Computed values

DFT-r2SCAN gives the Zr<sub>6</sub>AgAu<sub>2</sub> (0 1 0) surface (Fmmm, #69) a work function Φ of 3.8 eV.
DFT-r2SCAN gives Pb<sub>2</sub>MgTeO<sub>6</sub> (R3, #146) a total magnetic moment per atom of 0.0 μB per atom.
DFT-r2SCAN gives Zr<sub>3</sub>Zn<sub>3</sub>N (Fd-3m, #227) a theoretical density of 7.29 g/cc, an energy above the lowest-energy combination of other phases of -23 meV atom⁻¹, a crystal binding energy relative to isolated atoms of 4.60 eV/atom and an electronic density of states at the Fermi level N(E<sub>F</sub>) of 0.54 per eV per atom.
DFT-r2SCAN gives the Sr<sub>2</sub>HfSi<sub>8</sub>O<sub>20</sub> (0 0 1) surface (I422, #97) a valence band maximum below the vacuum level of 3.0 eV.
DFT-r2SCAN predicts that the Ca<sub>3</sub>Lu<sub>3</sub>Ir<sub>3</sub>PtGe<sub>2</sub>Si<sub>4</sub> (1 0 0) surface (Cm, #8) has a surface energy γ of 1.0 J m⁻².
r2SCANh gives Ag<sub>16</sub>BiTa<sub>15</sub>O<sub>48</sub> (R-3, #148) a cell volume per atom of 12 Å³ per atom.
r2SCAN+rVV10 gives ordered Zr<sub>0.5</sub>Ti<sub>0.5</sub>Te<sub>2</sub> (P2/m, #10) a cell volume per atom of 29 Å³ per atom.
r2SCAN+rVV10 predicts that Sn2SiS4 (P21/c) has a bulk modulus B of 18 GPa.
DFT-PBEsol predicts that LaWCoNiSi2 (P3m1) has a ΔE<sub>f</sub> of -0.6 eV/atom.
DFT-r2SCAN predicts that KPt<sub>5</sub> (P6/mmm, #191) has a total magnetic moment per atom of 0.0 μB per atom.
HSE06+D3 predicts that WMoSe4 (Pmma) has a computed E<sub>gap</sub> of 1.3 eV. Measurements on Mo0.5W0.5Se2 (monolayer, P63/mmc) find an optical gap of 1.57 eV (monolayer, 300 K, photoluminescence).
DFT-r2SCAN gives PdO2 (Pnnm) a theoretical density of 7.33 g/cc, an energy above the lowest-energy combination of other phases of -19 meV atom⁻¹ and a crystal binding energy relative to isolated atoms of 3.71 eV/atom. Measurements on PdO2 (rutile, P42/mnm) find a density of 7.44 g/cm³ (powder, pycnometric).
DFT-r2SCAN predicts that a neutral Mg vacancy in MgPtTe (F-43m) has a change in net spin moment caused by a single vacancy of 0.00 Bohr magnetons.
DFT-r2SCAN predicts that the (110) surface of Ta2O5 (C2/m) has a surface energy γ of 0.8 J m⁻².
DFT (LDA) predicts that W<sub>5</sub>Si<sub>3</sub> (P4/nmm, #129) has a theoretical density of 14.76 g/cc, an energy above the lowest-energy combination of other phases of 5 meV atom⁻¹ and an electronic density of states at the Fermi level N(E<sub>F</sub>) of 0.27 per eV per atom. As measured, W5Si3 (I4/mcm) has a density of 14.4 g/cm³ (298 K).
r2SCAN, for its lowest face predicts that Sc<sub>37</sub>Si<sub>30</sub>S<sub>7</sub> (Cmm2, #35) has a surface energy of 0.38 J m⁻² and a Φ of 3.29 eV.
r2SCAN+U predicts that WMoO6 (P3) has a theoretical density of 5.23 g/cc and an energy above the lowest-energy combination of other phases of 11 meV atom⁻¹.
DFT-r2SCAN predicts that Ba<sub>6</sub>Os<sub>2</sub>ON<sub>6</sub> (R-3, #148) has a bulk modulus B of 61 GPa.
DFT-r2SCAN predicts that BaLaRuGeO (P4/nmm, #129) (remark: the magnetic order is undecided) has a site magnetic moment (max.) of 0.09 Bohr magnetons, a J<sub>s</sub> of 0.05 T, a magnitude of the spin polarisation P at the Fermi energy of 17 % and an energy change from FM to the most stable non-FM ordering of 3 meV per magnetic atom.
DFT-r2SCAN predicts that the (111) surface of Lu2Hf2O7 (C2/m) has a surface energy γ of 1.1 J m⁻².
DFT-r2SCAN gives YScS<sub>3</sub> (Pnma, #62) a theoretical density of 3.59 g/cc, an energy above the lowest-energy combination of other phases of 11 meV atom⁻¹ and a crystal binding energy relative to isolated atoms of 5.70 eV/atom. When YScS3 (orthorhombic, Pna21) is measured, the density is 3.63 g/cm³ (single crystal, X-ray density).
DFT-r2SCAN predicts that the (21-30) surface of Zr4W3Mo3Re2 (P-6m2) has a surface energy γ of 3.0 J m⁻².
r2SCAN+U predicts that β-PbO<sub>2</sub> (P4<sub>2</sub>/mnm, #136) has a cell volume per atom of 14 Å³ per atom. In experiments on it, the volume is 13.88 Å³/atom (diffraction).
DFT-r2SCAN predicts that ScGe (P-62m) has a total magnetic moment per atom of 0.0 μB per atom.